Simulation summary

ordered Cd0.2Hg0.8Te(100) surface (space group I-4m2, no. 119), slab thickness = 9.2 Å | GGA-PBEsol | ionization energy: 4.9 eV
Sn3Ge4Si5 (space group P1, no. 1), neutral Ge-site vacancy (V_Ge) (site 4 of 4), 24-site supercell, all Δμ = 0 relative to the elemental phases | HSE06 (remark: doubtful: it includes the strain energy of another functional's geometry) | formation energy: 2.1 eV
clinopyroxene MgGeO3, Ni on the Mg site (Ni_Mg) (site 1 of 2), on 1 of 8 sublattice sites | HSE06 | computed largest gap near EF: 4.379 eV | computed E_gap (HOMO-LUMO): 4.379 eV | M_tot per cell: 2 Bohr magnetons | largest on-site spin moment: 1.754 Bohr magnetons; vs experimental value: undoped MgGeO3 (Pbca): optical gap = 5.68 eV (polycrystal, 295 K, diffuse reflectance)
Al4Sc3YN8 (space group Cm, no. 8), neutral N-site vacancy (V_N) (site 6 of 8), 48-site supercell, all Δμ = 0 relative to the elemental phases | r²SCAN | formation energy: 4.5 eV
IrCrVSi(110) surface (space group F-43m, no. 216), slab thickness = 8.2 Å | GGA-PBEsol | mean nearest-neighbour distance: 2.476 angstrom | separation of the film's two opposite outermost atomic planes: 6.412 angstrom | shortest interatomic distance: 2.448 angstrom
HgCd2SeTe2(010) surface (space group Cm, no. 8), slab thickness = 9.0 Å | r²SCAN | computed bandgap: 1.4 eV
Pt2MnSc(100) surface (space group I4/mmm, no. 139), slab thickness = 4.1 Å | vdW-DF | net magnetization: 1.1 μ_B/atom
ordered YHf0.5Zr0.5Zn6 (space group P-6m2, no. 187) | r2SCAN-L | density of states within about 0.4 eV of the Fermi energy: 0.434 states/eV per atom | ΔE_mix vs. P-6m2 YZrZn6 and P-6m2 YHfZn6: 0.005 meV atom⁻¹